IrRhAg2 (P3m1) | LDA | atomic volume 14.8 Å³ per atom
NiSi3P4 (I-42m), +2% isotropic strain within the (001) plane | LDA | atomic volume 17.3 Å³ per atom [experiment: unstrained NiSi3P4 (I-42m): volume 17.22 Å³/atom (diffraction)]